DFT results

Formula; Space group; System; Method; Remark; Calculated band gap [eV]; measured
FeRu2Co2Pt4; Cm; -; DFT (PBEsol); -; 0.00; -
ZrVO4; P2/c; no spin; hybrid DFT (HSE06); -; 0.00; -
cubic BiRhSe; P2_13; (111) biaxial strain, ε = +2%; DFT (PBEsol); doubtful: the gap is so narrow that the bands may be crossed or inverted; 0.08; -
L21 SnCuNi2; -; -3% equibiaxial strain in (111), other strain components zero; HSEsol; -; 0.00; -
trigonal In2Pd2AgNi; P3m1; cell parameters taken from NiAgCu2In2; hybrid DFT (HSE06); -; 0.00; -
orthorhombic TaY2N3O; Immm; -; hybrid DFT (HSE06); -; 1.21; -
hexagonal Zn3S2Se; P6_3mc; at 2 GPa; DFT (r2SCAN); -; 2.29; -
cubic CsCdCl3; Pm-3m; -; HSE06+D3(BJ); -; 3.14; CsCdCl3 (P63/mmc): optical gap 4.75 eV (optical absorption)
tetragonal Al5Cu3NiRh; P4mm; (100) biaxial strain, ε = +2%; r2SCAN+SOC; -; 0.00; -
orthorhombic Ag2GeSTe2; Cmc2_1; -; AM05; -; 0.00; -
trigonal PbGe3C2; P3m1; -2.25% equibiaxial strain in (11-20), other strain components zero; hybrid DFT (HSE06); -; 0.00; -
monoclinic Sn2CdMgCs4; Cm; -; DFT (r2SCAN); -; 0.47; -
hexagonal Al3AuIn3Ge2; P-62m; +2.4% equibiaxial strain in (10-10), other strain components zero; DFT-LDA; -; 0.00; -
tetragonal CoRu3WSi5; P4mm; (001) biaxial strain, ε = +1.2%; HSE12s; -; 0.00; -
Cu3AsTe4; Pmn21; -1.5% biaxial strain in the (001) plane; hybrid DFT (HSE06); -; 0.00; -
triclinic C14H4S12; P-1; -; HSE06+D3; -; 2.13; -